Calculated properties

monoclinic scandium chromium nitride (Sc₂CrN₃) [#12] by PET-OMat-S (machine-learned potential) -> formation energy from the elements -1.44 eV/atom
monoclinic TlCdInI₂Br₄ [#5] by LDA -> mean atomic volume 33.5 Å^3/atom
tetragonal scandium yttrium aluminum nitride (Sc₂YAlN₄) [#99], constrained to the Sc₂InAlN₄ lattice by MACE-MPA-0 (machine-learned potential) -> lowest zone-center optical phonon frequency (negative if imaginary) -222.0 1/cm
Ta2W3 [R-3m] by r2SCAN -> electronic DOS in a window of about ±0.2 eV centered on the Fermi energy 0.536 states/eV per atom
GaAlSTeSe [P1] by PBEsol (remark: doubtful) -> average electron effective mass 0.40 m_0
tetragonal strontium titanium ruthenium oxide (Sr₂TiRuO₆) [#87], pressure: 10 GPa by PBEsol -> lowest zone-center optical phonon frequency (negative if imaginary) 42.20 1/cm
hexagonal palladium silicide (Pd₂Si) [#189] by AM05 -> formation energy from the elements -0.79 eV/atom; vs measured: formation enthalpy = -240 kJ/mol (298 K)
cubic V₆IrNi intermetallic [#200] by MACE-MPA-0 (machine-learned potential) -> polycrystalline longitudinal sound velocity 5.923 km s⁻¹, speed of sound (shear waves, polycrystal) 3.199 km s⁻¹, elastic-constant Debye temperature T_D 450.6 K
orthorhombic indium(I) sulfide (In₂S) [#63] by SCAN+rVV10 -> mean atomic volume 24.2 Å^3/atom
AuInPd2 [P4mm] by MACE-MPA-0 (machine-learned potential) (remark: without LO-TO splitting) -> highest Γ-point phonon frequency 152 1/cm
monoclinic Au₃NbSe₂STe [#8] by PBEsol+DMFT -> largest long-lived d-shell local moment in the paramagnetic state 0.071 μ_B, largest instantaneous d-shell moment m_inst 1.696 μ_B
cubic PdSn₂ intermetallic [#225] by LDA -> formation energy from the elements -0.45 eV/atom; vs measured: PdSn2 (I41/acd): formation enthalpy = -0.518 eV per atom (at 300 K, by direct drop calorimetry)